{"compound": "GeTaP2Cl", "space_group": "Ima2", "method": "PET-OMAD-S (machine-learned potential)", "remark": "without LO-TO splitting", "highest Γ-point phonon frequency [cm-1]": 481}
{"compound": "In2GaAsSb2", "space_group": "Imm2", "system": "+1.2% biaxial strain in the (010) plane", "method": "GGA-PBEsol", "remark": "without LO-TO splitting", "highest Γ-point phonon frequency [cm-1]": 215}
{"compound": "ZrFe6Ge6", "space_group": "P6/mmm", "method": "MACE-MPA-0 (machine-learned potential)", "cell volume per atom [Å³/atom]": 13.8, "experiment": "volume = 13.59 Å³/atom (diffraction)"}
{"compound": "SrPbHf2O6", "space_group": "Fm-3m", "system": "on the lattice of SrCaHf2O6", "method": "GGA-PBEsol", "⟨d_NN⟩ [Å]": 2.209, "average distance from the Pb site to its 12 nearest neighbors [Å]": 2.885}